Calculated properties

In2GeSe4 [C2/m]
functional: HSE06+D3
calculated smallest valence-to-conduction band separation at the same k-point: 0.82 eV
calculated band gap in the presence of spin-orbit coupling: 0.51 eV
ρ_calc: 6.12 g/cm3
formation energy with respect to competing phases: 46 meV/atom

LiLaSe2 [P2_1/c]
functional: r2SCAN meta-GGA
average volume per atom: 25 Å³ per atom

Pd6B [C2/c]
functional: RPBE
remark: on (001)
RPBE electric double-layer capacitance: 15.8 μF/cm²
zero-charge potential calculated with the RPBE functional: 0.14 V

rhombohedral FeF3 [R-3c], (11-26) surface
functional: r2SCAN+U
specific surface energy: 0.8 J/m^2

Al2BiAs [P-4m2]
functional: r2SCAN+rVV10
ρ_calc: 5.21 g/cm3
formation energy with respect to competing phases: 77 meV/atom
atomisation energy per atom: 3.50 eV/atom

thortveitite (Sc2Si2O7) [C2/m]
functional: r2SCAN+rVV10
average volume per atom: 11 Å³ per atom
experiment: volume 11.47 Å³/atom (diffraction)

3R-CuAlO2
functional: DD-RSH-CAM with spin-orbit coupling
calculated band gap E_g: 4.3 eV

Fe7InN2 [Fm-3m], oxygen interstitial (O_i)
functional: r2SCAN meta-GGA
remark: with a doubt in its output
O binding energy (one added atom): 1.46 eV